Calculated properties

Within r²SCAN, from the optical spectrum, Hf3Si2 (No. 127) is found to have a conduction-electron plasma energy of 3.58 eV.
Within r²SCAN, from the optical spectrum, D019 Ti3In is found to have a conduction-electron plasma energy of 2.21 eV.
Within r²SCAN, from the optical spectrum, Cu8Ge (No. 139) is found to have a conduction-electron plasma energy of 7.22 eV.
Within PBEsol, from the optical spectrum, Sr5Sn3 (No. 140) (wavelength: 633, thickness: 10) is found to have a conduction-electron plasma energy of 1.14 eV.
Within r²SCAN+rVV10, from the optical spectrum, LiSc4O5 (I4/m) is found to have a conduction-electron plasma energy of 5.25 eV.
Within r²SCAN, from the optical spectrum, NdGeSi (Imma) is found to have a conduction-electron plasma energy of 5.11 eV.
4H-NbSe2 (P-6m2) was studied in r²SCAN+rVV10, from the optical spectrum, where its conduction-electron plasma energy equals 1.41 eV. Experiment gives NbSe2 (P63/mmc) a plasma energy of 1.21 eV (along c, conductivity sum rule to 8).
TiZnGa2 (No. 123) was studied in r²SCAN, from the optical spectrum, where its conduction-electron plasma energy equals 5.33 eV.
LaIr (P63/mmc) was studied in r²SCAN, from the optical spectrum, where its conduction-electron plasma energy equals 3.32 eV.
β-pyrochlore RbOs2O6 (wavelength: 633, thickness: 10) was studied in PBEsol, from the optical spectrum, where its conduction-electron plasma energy equals 2.48 eV.
Within r²SCAN, from the optical spectrum, PbTaSe2 (No. 187) is found to have a conduction-electron plasma energy of 4.04 eV.
NaIn2Ga (P4/mmm) was studied in r²SCAN+rVV10, from the optical spectrum, where its conduction-electron plasma energy equals 8.93 eV.